Computed values

We ran optB88-vdW on orthorhombic Zr2NbRh2 (Immm) and found that its mean density of states in a window of roughly ±0.2 eV centred on E_F is 0.950 states/eV per atom.

When rhombohedral Co2Pt2Ni3 (R-3m) (-3.6% [1-100] uniaxial strain, lateral dimensions fixed) is calculated with PBEsol+DMFT, the highest long-lived on-site d-electron moment in the paramagnetic (PM) phase is 1.226 μB, the highest instantaneous on-site magnetic moment of the d electrons is 1.769 μB and the quasiparticle mass enhancement is 2.638.

When trigonal BaRhSbO6 (P-31c) is calculated with HSE06, the max. atomic spin moment m_s is 1.157 μB.

When monoclinic Ca4PtAg (C2/c) (+0.8% (001) biaxial strain) is calculated with PET-OMat-S (machine-learned potential), the ΔE vs. the undeformed cell is 0.631 meV atom⁻¹ and the avg. in-plane stress (+ = tension) is 0.414 GPa.

When tetragonal Ca2IrNi3P4 (P-4m2) (at 8 GPa) is calculated with HSE06, the mean density of states in a window of roughly ±0.2 eV centred on E_F is 0.322 states/eV per atom.

We ran revPBE0 on NiPbCl6 (R-3) and found that its calculated electronic band gap is 1.9 eV.

We ran PET-OMat-S (machine-learned potential) on InAlSe2 (P4/mmm) (remark: without LO-TO splitting) and found that its highest Γ-point phonon frequency is 143 cm⁻¹.

When Cu6Ge (R-3m) is calculated with r2SCAN, the average volume per atom is 12 Å3/atom.

When tetragonal Y2Pt2In (P4/mbm) is calculated with SevenNet-l3i5 (machine-learned potential), the average volume per atom is 23 Å3/atom.

When tetragonal Sr2Ti2Sb2OF2 (I4/mmm) (+0.75% (001) biaxial strain) is calculated with PET-OMat-S (machine-learned potential), the ΔE vs. the undeformed cell is 1.145 meV atom⁻¹ and the avg. in-plane stress (+ = tension) is 1.169 GPa.

We ran PBEsol on tetragonal ScRh (P4/mmm) and found that its bulk modulus is 154 GPa.

When orthorhombic TiAl2 (Pmmn) (+0.75% (001) biaxial strain) is calculated with PBEsol, the average volume per atom is 16 Å3/atom. Experimentally, unstrained TiAl2 (Cmmm) has a volume of 16.09 Å³/atom (diffraction).

We ran GAM on tetragonal NbW4Mo5 (P4/mmm) and found that its average volume per atom is 16 Å3/atom.

We ran vdW-DF3-opt1 on tetragonal Ti2TaMoRh2 (P4mm) and found that its average volume per atom is 15 Å3/atom.

We ran PET-OMat-S (machine-learned potential) on tetragonal SrRuSn3 (I4mm) and found that its frequency of the lowest Γ-point optical mode (negative values denote imaginary frequencies) is 58.39 cm⁻¹.

When TiNb2Ru4Al (R-3m) is calculated with optB88-vdW, the mean density of states in a window of roughly ±0.2 eV centred on E_F is 0.422 states/eV per atom.

When double perovskite Sr2YSbO6 (at 8 GPa) is calculated with r2SCAN, the unit cell dimension a is 5.731 Å, the b lattice parameter is 5.767 Å, the length of lattice vector c is 9.919 Å, the theoretical density is 5.966 g/cm3, the mean nearest-neighbour (NN) spacing is 2.095 Å and the avg. NN distance at the Sb site (6 neighbors) is 1.970 Å.

We ran rMS-RPBEl on CaPd3Si2 (P6/mmm) and found that its average volume per atom is 17 Å3/atom.

When monoclinic Si2PN3 (P2_1) is calculated with PBEsol, the average volume per atom is 11 Å3/atom.

When monoclinic CaTiP2O8 (C2/m) (+2.4% (100) biaxial strain) is calculated with r2SCAN, the average volume per atom is 13 Å3/atom.

We ran optB86b-vdW on tetragonal ordered TiTa0.5Nb0.5NiAl5 (I4/mmm) and found that its mean density of states in a window of roughly ±0.4 eV centred on E_F is 0.781 states/eV per atom, its spin polarisation near the Fermi level is 2.08 % and its max. atomic spin moment m_s is 0.355 μB.

We ran r2SCAN on trigonal W2Ru (P-3m1) (using the V2Ru cell parameters) and found that its calculated electronic band gap is 0.0 eV.

When tetragonal Zr2RhNiCu2In2 (P-4m2) is calculated with HSE06, the mean density of states in a window of roughly ±0.2 eV centred on E_F is 0.472 states/eV per atom.

When MgZn3Se4 (Cm) is calculated with PET-OMat-S (machine-learned potential), the E_f is -0.8 eV atom⁻¹.